DFT results

We ran r2SCAN on VIr3 in Pm-3m (+3% uniaxial strain along [001]) and found that its volume is 14.0 Å³ per atom. Experiment gives unstrained VIr3 (Pm-3m) a volume of 13.85 Å³/atom (diffraction).